Ba$_3$SSe$_2$ (space group P$\bar{6}$m2, no. 187), neutral vacant Ba site (site 2 of 4), 36-atom cell
functional: RPBE
remark: doubtful: the moment doesn't fit the electron count, so bands are partly filled on this k-mesh
total spin magnetic moment of the cell: 1.864 μ_B
largest local magnetic moment (spin contribution): 0.184 μ_B

SnC7 (space group P-43m)
functional: LDA
calculated widest gap in the density of states around E$_F$: 1.707 eV
calculated occupied-unoccupied gap: 1.707 eV

Al$_5$NP$_4$(100) surface (space group Imm2, no. 44), 3.7 Å film
functional: PBE+D3(BJ)
remark: doubtful: it includes the strain energy of another functional's geometry
surface energy per unit area: 0.92 J m⁻²

GaSb-I(110) surface, 6.6 Å film
functional: r²SCAN
calculated band gap: 0.24 eV
experiment: bulk GaSb (zincblende, F-43m): band gap 0.81 eV (4 K)